First-principles data

Calculations on Se_I (next to 1 Ca and 2 Cd) in CdCaI4 (C2/m) (1 in 24) with rVV10 yield a substitutional energy of 2.02 eV.

With HSE06, we obtain for the (110) surface of ScAuZnAl (F-43m) (4.5 Å film) a DOS within ~0.2 eV of EF of 0.675 states/eV per atom.

With LDA, we obtain for H_i (q = 0) in Pt14MoV (P4/mmm) (32-atom cell) a DOS within ~0.4 eV of EF of 0.981 states/eV per atom, a spin polarization P close to the Fermi level of 5.19 %, a total spin magnetic moment of the cell of 0.566 μB and a maximum local spin moment of 0.406 μB.

Calculations on the Fe2BaH6 (10-11) surface (P6/mmm) (6.2 Å film) with r2SCAN yield an electron affinity (EA) of 3.28 eV.

With rVV10, we obtain for TaSnS4 (P21/m) a bulk elastic modulus of 40 GPa.

With HSE06, we obtain for Zn3Cu2Au4 (C2/m) an E_form of -0.18 eV/atom.

Calculations on the Fe2LaC2 (010) surface (Fddd) (4.3 Å film) with PBEsol yield an E_surf of 1.54 J m-2.

With r2SCAN+D3(BJ)-ATM, we obtain for V_Mo (q = 0) (site 4 of 4) in Mo15Nb (Pm-3m) (32-atom cell) a DOS within ~0.4 eV of EF of 0.564 states/eV per atom.

Calculations on Rh_Zn (q = 0) in ZnRh3Ca2 (R-3m) (24-atom cell, from the pure elements) with BEEF-vdW (remark: doubtful: it includes the strain energy of another functional's geometry) yield a formation enthalpy of 0.12 eV.

Calculations on a neutral Fe-on-Ga antisite in MnRuFeGa (R3m) (32-atom cell, from the pure elements) with r2SCAN (remark: doubtful) yield a formation enthalpy of 1.38 eV.

With HSE06, we obtain for Hf substituting for Bi in rhombohedral Bi2Se3 (R-3m) (1 in 14) (remark: doubtful: it includes the strain energy of another functional's geometry) a substitutional energy of -2.36 eV.

Calculations on Zr3NO (R-3) with MACE-MPA-0 (machine-learned potential) yield a G_VRH of 84.80 GPa, a polycrystalline Young's modulus (Hill) of 221.2 GPa, an elastic stiffness coefficient c11 of 304.9 GPa, an elastic stiffness coefficient c12 of 126.3 GPa, an elastic stiffness coefficient c13 of 135.3 GPa and an elastic stiffness coefficient c33 of 290.9 GPa.

With MACE-MPA-0 (machine-learned potential), we obtain for V_Y (q = 0) (next to 5 Ga and 3 Zn) in Ga2ZnY3 (P-3m1) (36-atom cell, from the pure elements) a formation enthalpy of 1.93 eV.

With r2SCAN, we obtain for the (100) surface of CoAg3Cu2 (C2/m) (4.1 Å film) a work function Φ of 4.33 eV.

With TM, we obtain for Pd_Bi (q = 0) in BiPd5Se (P4/mmm) (28-atom cell, from the pure elements) (remark: doubtful: it includes the strain energy of another functional's geometry) a formation enthalpy of 1.38 eV.

Calculations on a sheet of Pb2HgO2Cl2 (C2/m) (2 layers) with rev-vdW-DF2 yield a VBM depth below vacuum of 6.14 eV.

With r2SCAN, we obtain for Pb substituting for Al in delafossite AgAlO2 (R-3m) (1 in 7) a calculated largest spacing between adjacent energy levels near the Fermi level of 1.110 eV and a calculated energy gap between occupied and unoccupied states of 0.000 eV. In experiments on undoped AgAlO2 (R-3m), the optical gap is 3.6 eV (powder, diffuse reflectance).

Calculations on Ga_Al (6-fold site) in Al7Ag2Y3 (C2/m) (1 in 21) with HSE06 (remark: doubtful: it includes the strain energy of another functional's geometry) yield a substitutional energy of -0.05 eV.

With r2SCAN+D3(BJ)-ATM, we obtain for a neutral Se-on-As antisite (site 2 of 2) in Y8As4PSe3 (R-3m) (32-atom cell) a DOS within ~0.4 eV of EF of 0.304 states/eV per atom.

With r2SCAN, we obtain for TiHf2C2N (P3m1) a DOS within ~0.4 eV of EF of 0.204 states/eV per atom.

With r2SCAN+D3(BJ)-ATM, we obtain for S_Se (site 2 of 10) in a sheet of ordered Hf0.6Zr0.2Ti0.2Se2 (1 in 20) a substitutional energy of -0.49 eV.

With MACE-MPA-0 (machine-learned potential), we obtain for MoV8Ta (C2/m) a G_VRH of 38.88 GPa, a polycrystalline Young's modulus (Hill) of 109.0 GPa, an ω_max(Γ) of the simulation cell of 239.5 cm⁻¹, an enthalpy of mixing ΔH_mix from the C2/m end members V9Mo and Ta9Mo of 22.84 meV per atom, a ν (Hill average) of 0.402 and a longitudinal wave speed cL in a polycrystal of 5.442 km s⁻¹.

With HSE06, we obtain for Li_Ir in A15 IrV3 (Pm-3n) (1 in 8) a substitutional energy of 4.73 eV.

With PET-OMat-S (machine-learned potential), we obtain for Ga6Ni2Ru3Co (I4mm) a volume of 13.1 Å3/atom.